[DFT-PBEsol] rutile-type O2Os, H at the O position, 1 out of 16: N(E) within ~0.4 eV of EF = 0.567 states/eV per atom
[DFT-PBE] monoclinic F4MnNa (P2_1/c), (001)-oriented surface, 8.4-Å-thick slab: mean nearest-neighbour (NN) spacing = 1.927 Å, slab thickness d between the centres of the outermost atoms = 7.183 Å, minimum nearest-neighbour distance = 1.823 Å
[DFT (LDA)] Se (P3121): V/N = 22.8 Å3/atom [measured: volume = 27.26 Å³/atom (diffraction)]
[BLYP+D3] triclinic GeO6SiSn (P1): calculated bandgap = 2.45 eV
[revPBE] cubic ordered CaTe0.75Se0.25 (Pm-3m), neutral Se vacancy, 32 atoms per supercell (remark: doubtful: a missing or small moment may come from starting with too little spin, or none): net spin magnetic moment per cell = 0.000 μ_B, maximum spin magnetic moment on a single atom = 0.000 μ_B
[DFT-PBEsol] tetragonal MnNaSb (P4/nmm), (100)-oriented surface, 4.3-Å-thick slab (remark: not the ground state): surface energy per unit area = 0.60 J/m²
[DFT-r2SCAN] B20 AlPt (P213), neutral Pt vacancy, 32-atom cell (remark: doubtful): N(E) within ~0.4 eV of EF = 0.187 states/eV per atom
[MACE-MPA-0 (machine-learned potential)] Au4In4Sn3Sb (Pm): V/N = 25.7 Å3/atom